Calculated properties

According to r²SCAN, tetragonal Mn3Ta3C (I4_1md) has an E_form of -0.3 eV/atom.
At the r²SCAN level, HfNb2O5 (P-1) shows an E_form of -2.9 eV/atom.
According to r²SCAN, hexagonal MoTaO (P6_3/mmc) has an E_form of -1.2 eV/atom.
At the r²SCAN level, Mg2ZrAu (R-3) shows an E_form of -0.3 eV/atom.
According to r2SCANh, monoclinic FeSrN2 (P2_1) has an E_form of -0.5 eV/atom.
According to r²SCAN, NaLaRu4As4 (Cmmm) has an E_form of -0.7 eV/atom.
At the r²SCAN level, AlRuO3 (I4/mmm) shows an E_form of -1.9 eV/atom.
At the r2SCAN+rVV10 level, monoclinic Ir2SnO7 (P2_1/c) shows an E_form of -1.1 eV/atom.
According to r²SCAN, Ti4Mn2Ge5 (Ibam) has an E_form of -0.5 eV/atom.
At the r²SCAN level, tetragonal Ca122 (I4/mmm) shows an E_form of -0.6 eV/atom.
According to r²SCAN, tetragonal Cu2W5V3 (P4mm) has an E_form of 0.0 eV/atom.
At the r2SCAN+rVV10 level, monoclinic WMg2Se5 (P2) shows an E_form of -0.9 eV/atom.
According to r²SCAN, LiMn2Pt2Ga (Pmmm) has an E_form of -0.5 eV/atom.
At the r²SCAN level, Zr3RuO (Cmcm) shows an E_form of -1.4 eV/atom.
According to r2SCAN+rVV10, Sn2IrO6 (Pnnm) has an E_form of -1.6 eV/atom.
At the r2SCAN+rVV10 level, monoclinic Hf2PtS5 (C2/m) shows an E_form of -1.5 eV/atom.
At the r²SCAN level, orthorhombic SnCuTi2 (Pmmn) shows an E_form of -0.3 eV/atom.
According to r2SCAN+D4, rhombohedral BiGaCdSe (R3m) has an E_form of -0.4 eV/atom.
According to r2SCAN+U, GdMo16O44 (P1) has an E_form of -2.0 eV/atom.
At the r2SCAN+U level, tetragonal MgLi2O2 (I4_1/acd) (spin-restricted) shows an E_form of -2.3 eV/atom.
At the r2SCAN+rVV10 level, tetragonal Cu3Y2As4 (I4/mmm) shows an E_form of -0.5 eV/atom.
According to r²SCAN, orthorhombic Mg4Na (Pbcm) has an E_form of 0.0 eV/atom.
According to r²SCAN, BiAl(BO3)2 (C2) has an E_form of -2.5 eV/atom.
In the lab, CoO (Fm-3m) shows a formation enthalpy of -237.9 kJ/mol. According to r²SCAN, zinc-blende CoO (F-43m) has an E_form of -1.1 eV/atom.